Computed values

alpha-cesium fluorosulfinate by DFT-PBEsol → V/N 21.9 Å³/atom
PbHf3Se8 (space group No. 65), uniaxially strained by +1.5% along [010] by SevenNet-l3i5 (machine-learned potential) → V/N 28.5 Å³/atom
tistarite (dititanium trioxide) by MACE-MPA-0 (machine-learned potential) → V/N 10.6 Å³/atom [lab value: volume 10.44 Å³/atom (diffraction)]
Ru3Pt (space group No. 44), under biaxial strain of +2.25% in the (001) plane by DFT-r2SCAN → V/N 14.4 Å³/atom
TiCu (space group P-6m2) by DFT-PBEsol → V/N 13.8 Å³/atom [lab value: TiCu (P4/mmm): volume 14.08 Å³/atom (diffraction)]
MoMn (space group No. 65), uniaxially strained by +0.5% along [100] by DFT-PBEsol → V/N 13.2 Å³/atom
Ba2TiSnO6 (space group P4/mmm), at 2.5 GPa by rigid-ion Morse (force field) → V/N 13.2 Å³/atom
IrAg (space group No. 65) by DFT-PBEsol → V/N 15.4 Å³/atom
CdHgSeTe (space group R3m) by DFT-PBE → V/N 33.3 Å³/atom
Nb2MnCoSb2 (space group R3m), -3% uniaxial strain along [11-20] by DFT-PBE → V/N 17.6 Å³/atom
filled skutterudite LaRu4P12 by DFT-r2SCAN → V/N 15.5 Å³/atom
FeCo3PtNi3 (space group No. 99), uniaxially strained by -1% along [001] by PET-OMat-S (machine-learned potential) → V/N 11.5 Å³/atom
MgAg6P4 (space group No. 187) by DFT-PBEsol → V/N 16.8 Å³/atom
Fe13Sn3 (space group Pm-3m), at 2.5 GPa by DFT-PBEsol → V/N 12.4 Å³/atom
V2CrO6 (space group No. 121) by MACE-MPA-0 (machine-learned potential) → V/N 10.7 Å³/atom
molybdenum (Mo), at p = 3 GPa by DFT-PBEsol → V/N 15.1 Å³/atom [lab value: Mo (Im-3m) at ambient pressure: volume 15.59 Å³/atom (diffraction)]
YPtGa3 (space group No. 119) by DFT-PBE → V/N 18.6 Å³/atom
InScSi2O7 (space group No. 5) by DFT-PBE → V/N 12.1 Å³/atom
VW2MoSi8 (space group P2/m), -1% biaxial strain in the (010) plane by DFT-r2SCAN → V/N 13.0 Å³/atom
WHf3O8 (space group No. 65) by DFT-PBEsol → V/N 12.1 Å³/atom
GeSiN2O (space group No. 9), under biaxial strain of +1% in the (001) plane by DFT-PBEsol → V/N 13.1 Å³/atom
Gd3AlC (space group No. 221), under biaxial strain of +1% in the (001) plane by DFT-PBE → V/N 24.4 Å³/atom
InGaP2 (space group No. 156), under biaxial strain of -2.25% in the (10-10) plane by DFT-PBE → V/N 22.9 Å³/atom
TiVO4 (space group No. 65), under biaxial strain of -2.4% in the (100) plane by PET-OMat-S (machine-learned potential) → V/N 10.1 Å³/atom